Computed values

Q: What does DFT (PBEsol) give for a sheet of 6R-TaS2 (R3m) (4 layers) (remark: doubtful)?
A: The workfunction is 5.9 eV.
In the lab, TaS2 (P63/mmc) shows a work function of 5.6 eV.

Task: estimate the HSE06@PBE result for the (010) surface of SiO2 (Cc) (12.8 Å film).
Answer: computed Eg (direct) 3.748 eV
Experiment gives bulk SiO2 (P42/mnm) an optical gap of 8.75 eV (single crystal, 290 K, optical absorption threshold).

Q: What does SevenNet-0 (machine-learned potential) give for CaAlBSnO6 (R3, #146) (remark: doubtful: the cell and its end members may not have kept one structure)?
A: The enthalpy of mixing ΔH_mix from the R-3 end members CaB2SnO6 and CaAl2SnO6 is 126.7 meV/atom.

Task: estimate the HSE06 hybrid DFT result for HgTe (P3221) (under +2.25% of biaxial strain in the (0001) plane).
Answer: computed maximum bandgap in the neighbourhood of the Fermi energy 0.907 eV and computed E_LUMO − E_HOMO 0.907 eV
In the lab, unstrained HgTe (zincblende, F-43m) shows a band gap of 0.0 eV (298 K, zero-gap, direct).

Task: estimate the RPBE result for Ni5Co4Fe3 (Pmmm, #47) (remark: doubtful: it includes the strain energy of another functional's geometry).
Answer: ΔHf -0.1 eV atom⁻¹

Task: estimate the DFT (PBEsol) result for the TaBaS3 (10-10) surface (P63/mmc, #194) (17.6 Å thin film).
Answer: surface energy per unit area 0.3 J m⁻²

Q: What does PBE+D3 give for Te substituting for P (site 1 of 3) in a sheet of GeP (1 in 18) (remark: doubtful: it includes the strain energy of another functional's geometry)?
A: The substitution energy is 0.9 eV.

Task: estimate the DFT-LDA result for the chalcopyrite InCuSe2 (110) surface (12.2 Å thin film).
Answer: IP 5.1 eV
In the lab, InCuSe2 (I-42d) shows an ionisation energy of 5.65 eV (single crystal, (011) face, photoelectron spectroscopy).